{"compound": "MnCoIr", "space_group": "Imma, no. 74", "method": "PBEsol", "remark": "not the ground state", "density [g/cm³]": 12.61, "mean distance to the nearest neighbour [Å]": 2.502, "lattice constant a [Å]": 4.626, "lattice constant b [Å]": 5.086, "lattice constant c [Å]": 6.853, "mean distance from the Mn site to its 16 nearest neighbours [Å]": 2.878}
{"compound": "CoCO3 (cobaltous carbonate)", "space_group": "R-3c, no. 167", "system": "[0001] axis strained by +3%, remaining dimensions unchanged", "method": "PBEsol", "largest spin moment on one atom [μB]": 2.507}
{"compound": "LaFe2P2", "space_group": "I4/mmm, no. 139", "method": "SevenNet-0 (machine-learned potential)", "formation energy [eV per atom]": -1.0}
{"compound": "Co5CuSn2", "space_group": "Pmm2", "method": "rev-vdW-DF2", "density of states within about 0.2 eV of the Fermi level [states/eV per atom]": 1.456, "spin polarisation near the Fermi level [%]": -64.34, "largest spin moment on one atom [μB]": 1.079}
{"compound": "LiTaSe3", "space_group": "R-3c, no. 167", "method": "r2SCAN", "remark": "doubtful", "density of states within about 0.2 eV of the Fermi level [states/eV per atom]": 0.053}
{"compound": "ordered W0.5Mo0.5Se2", "system": "freestanding sheet, ΔL/L0 = +1.5% along the in-plane direction orthogonal to a shortest lattice vector, other dimensions clamped", "method": "PET-MAD-S 1.6 (machine-learned potential)", "lowest optical phonon at the zone centre (negative if imaginary) [cm⁻¹]": 100.3}
{"compound": "ordered In0.5Ga0.5Se0.5Te0.5", "space_group": "Cm, no. 8", "system": "(100) in-plane biaxial strain of -1%", "method": "PBEsol", "lattice constant a [Å]": 17.89, "lattice constant b [Å]": 4.111, "lattice constant c [Å]": 8.143, "density [g/cm³]": 6.677, "mean distance to the nearest neighbour [Å]": 2.824, "shortest distance from Ga to its first shell of neighbours [Å]": 2.761}
{"compound": "FeCoPd2", "space_group": "F-43m, no. 216", "system": "constrained to the FeCoNi2 lattice", "method": "PBE", "mean distance to the nearest neighbour [Å]": 2.443, "mean distance from the Pd site to its 8 nearest neighbours [Å]": 2.443}
{"compound": "ZnGeN2", "space_group": "R3m", "system": "+1.6% biaxial strain in the (0001) plane", "method": "PBEsol0", "calculated smallest direct gap [eV]": 1.102, "expt.": "unstrained ZnGeN2 (Pna21): band gap 3.2 eV (powder, diffuse reflectance at room temperature)"}
{"compound": "Gd2O2Se (gadolinium oxyselenide)", "space_group": "P-3m1, no. 164", "system": "under uniaxial strain of +1.5% in the [0001] direction", "method": "SevenNet-l3i5+D3(BJ) (machine-learned potential)", "lowest optical phonon at the zone centre (negative if imaginary) [cm⁻¹]": 94.43}
{"compound": "Na2FeO4 (sodium ferrate(VI))", "space_group": "Cmcm, no. 63", "system": "(001) in-plane biaxial strain of -1.6%", "method": "PBE", "lowest optical phonon at the zone centre (negative if imaginary) [cm⁻¹]": -36.27}
{"compound": "TaWMoS6", "system": "freestanding sheet", "method": "vdW-DF-C09", "formation energy [eV per atom]": -1.1}
{"compound": "Sb2Te3 (diantimony tritelluride)", "space_group": "R-3m, no. 166", "method": "PBE+D3(BJ)", "lattice constant a [Å]": 4.272, "lattice constant c [Å]": 29.87, "density [g/cm³]": 6.610, "mean distance to the nearest neighbour [Å]": 3.034, "expt.": "a = 4.267, c = 30.451 Å (Bi2Te3-type rhombohedral, 300 K, hexagonal setting, neutron powder diffraction), density 6.29 g/cm³ (solid at its melting point)"}
{"compound": "HfWO5", "space_group": "Pmn21, no. 31", "method": "SevenNet-l3i5 (machine-learned potential)", "lowest optical phonon at the zone centre (negative if imaginary) [cm⁻¹]": -32.41}
{"compound": "Pd2Co3", "space_group": "R-3m, no. 166", "system": "(001) in-plane biaxial strain of -0.8%", "method": "PBEsol", "lattice constant a [Å]": 2.588, "lattice constant c [Å]": 31.45, "density [g/cm³]": 10.64, "mean distance to the nearest neighbour [Å]": 2.512, "shortest distance from Co to its first shell of neighbours [Å]": 2.397, "longest distance from Co to its first shell of neighbours [Å]": 2.636}
{"compound": "BaTiO3 (barium metatitanate)", "space_group": "Amm2, no. 38", "method": "MS2", "volume [Å³ per atom]": 13, "expt.": "volume 12.85 Å³/atom (diffraction)"}
{"compound": "ordered Hf0.5Zr0.5O2", "space_group": "Cmmm, no. 65", "system": "[001] axis strained by +1.6%, remaining dimensions unchanged", "method": "PET-OMat-S (machine-learned potential)", "energy relative to the unstrained cell [meV/atom]": 4.545, "uniaxial stress, positive in tension [GPa]": 6.896}
{"compound": "ordered In0.4Ga0.6P0.2Sb0.8", "space_group": "R3m, no. 160", "method": "PW91", "density of states within about 0.2 eV of the Fermi level [states/eV per atom]": 0.084}
{"compound": "In2PSb", "space_group": "P-4m2", "method": "PBE", "lattice constant a [Å]": 4.445, "lattice constant c [Å]": 6.315, "density [g/cm³]": 5.088, "mean distance to the nearest neighbour [Å]": 2.684}
{"compound": "YSc2N3", "space_group": "C2/m", "system": "+3% biaxial strain in the (100) plane, other dimensions held", "method": "r2SCAN", "mean distance to the nearest neighbour [Å]": 2.332, "shortest distance from N to its first shell of neighbours [Å]": 2.306, "longest distance from N to its first shell of neighbours [Å]": 2.458}
{"compound": "In5GaAs5Sb", "space_group": "P3m1", "method": "PBEsol", "bulk modulus [GPa]": 54}
{"compound": "ZrMnSn2", "space_group": "Pmm2, no. 25", "system": "FM", "method": "PBEsol", "volume [Å³ per atom]": 20}
{"compound": "AlAg", "space_group": "P4/nmm, no. 129", "method": "rSCAN", "calculated band gap [eV]": 0.0}
{"compound": "anatase hafnium(IV) oxide", "method": "LDA", "remark": "doubtful: it includes the strain energy of another functional's geometry", "formation energy [eV per atom]": -3.9, "expt.": "HfO2 (hafnia): formation enthalpy -1113 kJ/mol (298.15 K)"}